DFT results

CaMgSi (#62) by LDA -> longitudinal speed of sound 6.97 km/s, transverse speed of sound 4.30 km/s, Debye temperature 507 K
ordered GaSn0.5Ge0.5S3 (#43) by r2SCAN+rVV10, corrected for spin-orbit coupling -> computed band gap 1.51 eV
AlB2-type LuB2 (#191) by rVV10 -> formation energy -0.63 eV/atom
Lu5Sn3 (#193) by PBE+D3 -> volume 25.6 Å³/atom
rock salt AgF (#225) by SCAN -> formation energy -1.11 eV/atom [expt.: formation enthalpy -202.92 kJ/mol (298 K)]
hexagonal CrH by vdW-DF-cx -> magnetic moment 0.00 μB/atom
layered perovskite Sr2RuO4 (#139) by HSE06+D3 -> volume 13.3 Å³/atom [expt.: volume 13.64 Å³/atom (diffraction)]
tetragonal spinel ZnMn2O4 by r2SCAN+U, harmonic (remark: with Born charges and ε∞ in PBEsol+U) -> highest phonon at Γ with LO-TO splitting 690 cm⁻¹
ZrPd (#63) by vdW-DF2 -> lattice constant a 3.496 Å, lattice constant b 10.638 Å, lattice constant c 4.445 Å
double perovskite Cs2TlAgBr6 by r2SCAN+D4 -> formation energy -1.21 eV/atom
rock-salt YSb (Fm-3m) by GGA-PBEsol -> isotropic shear modulus 37.8 GPa, isotropic Young's modulus 95.2 GPa, isotropic Poisson's ratio 0.259, elastic constant C11 164 GPa, elastic constant C12 17.0 GPa, elastic constant C13 17.0 GPa
M-type hexaferrite BaFe12O19 by PBE0 -> magnetic moment 0.62 μB/atom [expt.: saturation moment per atom 0.625 μB (M-type hexaferrite, low temperature)]